## AlAg7 [Fm-3m], Tl_Al, 1 of 4 replaced
hybrid DFT (HSE06) results
remark: doubtful
D(E) averaged from about 0.4 eV below to about 0.4 eV above E_F: 0.206 states/eV per atom

## V3Ru [Fm-3m], (110) surface, 6.3 Å film
DFT-PBEsol results
D(E) averaged from about 0.2 eV below to about 0.2 eV above E_F: 1.283 states/eV per atom

## ZrTi3N2 [Amm2]
DFT-PBEsol results
D(E) averaged from about 0.2 eV below to about 0.2 eV above E_F: 0.496 states/eV per atom
G_VRH: 118.5 GPa
E_Hill: 298.8 GPa
Poisson's ratio (Hill): 0.261
longitudinal sound velocity v_l (polycrystalline): 8.074 km s⁻¹
transverse sound velocity v_t of the polycrystalline aggregate: 4.593 km s⁻¹

## RuMg3 [I4/mmm], (100) surface plane, d_slab = 6.1 Å
DFT (r2SCAN) results
remark: doubtful: the cell's symmetry or starting geometry may have kept it from a lower structure
vacuum work function: 3.77 eV

## SbP3S6 [Pmc21]
r2SCAN+D3(BJ) results
heat of formation: -0.14 eV per atom

## ilmenite NiTiO3 [R-3], Rh substituting for Ni, 1 in 8
DFT (r2SCAN) results
remark: not the ground state; doubtful
mean dopant–neighbour distance over the 6 closest atoms: 2.081 Å

## Rh2Ga2Ge [P-3m1], Al substituting for Ga, 1 in 12
hybrid DFT (HSE06) results
energy of substitution: -0.59 eV

## Sn2Pt2NbSc [Pmn21], neutral Sc_i, simulation box of 24 atoms
hybrid DFT (HSE06) results
remark: doubtful: the moment doesn't fit the electron count, so bands are partly filled on this k-mesh
calculated occupied-unoccupied gap: 0.000 eV
total magnetic moment per cell: 2 Bohr magnetons
maximum local spin moment: 1.146 Bohr magnetons

## fct PtCo, Lu_Pt, 1 of 16 replaced
DFT (r2SCAN) results
D(E) averaged from about 0.4 eV below to about 0.4 eV above E_F: 0.804 states/eV per atom
spin polarisation of the electronic states near the Fermi level: -63.70 %
total magnetic moment per cell: 37.42 Bohr magnetons
maximum local spin moment: 2.149 Bohr magnetons

## RhScLiSb [F-43m], neutral Rh_Li, simulation box of 64 atoms
DFT (r2SCAN) results
average outward movement of the atoms coordinating the defect site: 0.000 Å
largest displacement magnitude among host-lattice atoms: 0.029 Å

## Sc3Au3ZnSn2 [Amm2]
DFT (r2SCAN) results
density: 9.519 g cm⁻³
mean nearest-neighbour distance: 2.746 Å
average nearest-neighbor distance around Sn (CN = 12): 3.124 Å
average nearest-neighbor distance around Zn (CN = 12): 3.007 Å

## CoRu4Ta2Ti3 [P4mm]
DFT-PBEsol results
B_0: 240 GPa

## Sn2Ge8S2Te7Se [Pm]
DFT-PBEsol results
density: 6.101 g cm⁻³
mean nearest-neighbour distance: 2.769 Å
length of lattice vector a: 7.137 Å
b-axis lattice constant: 4.115 Å
unit-cell parameter c: 17.34 Å
angle between the a and c axes of the conventional cell: 97.50 degrees

## W2Ta5 [R-3m]
EAM (force field) results
C44: 78.54 GPa
Poisson's ratio (Hill): 0.324
longitudinal sound velocity v_l (polycrystalline): 4.386 km s⁻¹
transverse sound velocity v_t of the polycrystalline aggregate: 2.236 km s⁻¹
Debye temperature from elastic constants: 288.4 K

## RuMnNbTi, (110) thin film, approximately 9 Å thick, with Re on the outermost Mn sites
DFT-PBEsol results
vacuum work function: 4.76 eV

## B-tantalum(V) oxide
DSH results
calculated largest spacing between adjacent energy levels near the Fermi level: 5.638 eV
calculated occupied-unoccupied gap: 5.638 eV
experiment: Ta2O5 (phase not stated): band gap = 4.0 eV (n-type)

## BaCaMn2O5 [P4/mmm], neutral Ca-on-Mn antisite, 36-atom cell
DFT (r2SCAN) results
remark: not the ground state
D(E) averaged from about 0.4 eV below to about 0.4 eV above E_F: 0.137 states/eV per atom
spin polarisation of the electronic states near the Fermi level: 99.74 %
total magnetic moment per cell: 27 Bohr magnetons
maximum local spin moment: 3.474 Bohr magnetons

## Bi2Mg2RbCs [P4mm], Li_Mg, 1 of 8 replaced
DFT (r2SCAN) results
energy of substitution: 0.42 eV

## ZnBe2Se3 [Cc], (010) surface plane, d_slab = 11.3 Å
optB86b-vdW results
CBM depth below vacuum: 3.31 eV

## Ti2Te [I4/mmm], (101) surface, 13.0 Å film
hybrid DFT (HSE06) results
calculated bandgap: 0.00 eV

## Al3In2P5 [R3m], (11-20) surface plane, d_slab = 6.0 Å
DFT-PBEsol results
calculated bandgap: 0.53 eV

## Pt2B [P63/mmc]
hybrid DFT (HSE06) results
D(E) averaged from about 0.4 eV below to about 0.4 eV above E_F: 0.417 states/eV per atom

## B2 iron monosilicide
DFT (r2SCAN) results
length of lattice vector a: 2.727 Å
density: 6.873 g cm⁻³
mean nearest-neighbour distance: 2.362 Å
shortest nearest-neighbor distance: 2.362 Å
experiment: FeSi (P213): density = 6.1 g/cm³ (300 K); FeSi (Pm-3m): a = 2.77 Å (film, X-ray diffraction)

## CuSrBaGe [R3m], (11-20) surface plane, d_slab = 6.5 Å
DFT-PBEsol results
surface energy: 0.63 J m-2